Calculated properties

Task: estimate the r²SCAN+U result for TcFe2MnO6 (No. 146).
Answer: calculated least direct gap 1.29 eV

Task: estimate the r²SCAN+rVV10 result for spinel Fe3S4.
Answer: largest atomic moment 3.41 μB, magnetisation 0.39 T, size of the spin polarisation at Fermi level 93 % and lead of parallel spins over the best other order -325 meV per magnetic atom
In experiments on Fe3S4 (Fd-3m), the ordered moment is 3 μB (for Fe, 10 K, neutron powder diffraction) and the saturation moment per atom is 0.4843 μB (powder, 10 K, magnetometry).

Task: estimate the r²SCAN result for Ir3TeBr7 (No. 156).
Answer: volume 28.3 Å³ per atom

Task: estimate the GGA-PBE result for Zn2Ce (No. 74).
Answer: largest atomic moment 0.73 μB, magnetisation 0.18 T, size of the spin polarisation at Fermi level 62 % and lead of parallel spins over the best other order 9 meV per magnetic atom
Experiment gives it an ordered moment of 1.6 μB (for Ce, give or take 0.2, at 4.2 K, by neutron diffraction).

Task: estimate the r²SCAN result for Al2TiLi (No. 139).
Answer: density 2.83 g/cm³, cohesive energy 3.50 eV/atom and states at Fermi level 0.51 per eV per atom

Q: What does the learned potential PET-MAD, at its own relaxed structure and not DFT's give for Sc2RbF7 (No. 123)?
A: The volume in a learned potential, at its own relaxed structure is 17.69 Å³ per atom, the formation energy in a learned potential, at its own relaxed structures is -3.987 eV per atom and the energy above rivals in a learned potential, at its own relaxed structures is 97 meV per atom.

Q: What does a test of r²SCAN+U's magnetic order (no splitting calculated) give for MnZnSi2O6 (No. 15)?
A: The mean altermagnetic splitting in HSE06 is 0.000 eV.

Task: estimate the PBEsol+DMFT at 600 K with U = 7.9 eV result for CoMg2O3 (No. 71) (u: 7.9, double counting: following, kelvin: 600).
Answer: magnetic ions' share of the states at the poorer edge of the gap by DMFT, taken as 0 if there is no gap or a wide band sets it 86 %